We ran DFT-r2SCAN on Sr2Pd6SiSb (space group C2/m) and found that its R(450 nm) is 51 %, its R(550 nm) is 50 %, its R(633 nm) is 50 % and its R(650 nm) is 50 %.
When CsRb2Ag3P2 (space group R-3m) is calculated with r2SCAN+rVV10 shifted to the HSE06 gap, the computed absorption onset energy minus bandgap is 0.03 eV, the threshold energy for direct absorption of 10 per micrometer is 2.45 eV, the α_dir(589 nm) is 3.0 per μm and the ideal solar cell efficiency for a 0.5 μm thick absorber with direct absorption only is 23.2 %.
We ran DFT-r2SCAN on Ni3In (space group Pmmn) and found that its computed energy band gap is 0.00 eV. In the lab, Ni3In (P63/mmc) shows a band gap of 0 eV (a metal, no gap).
When TaNbSb4 (space group Cm) is calculated with DFT-r2SCAN, the shear modulus G is 76.3 GPa, the Young's modulus is 185 GPa, the Poisson ratio is 0.21, the ρ_calc is 9.23 g/cm³, the K is 105 GPa and the universal anisotropy index A^U is 0.39.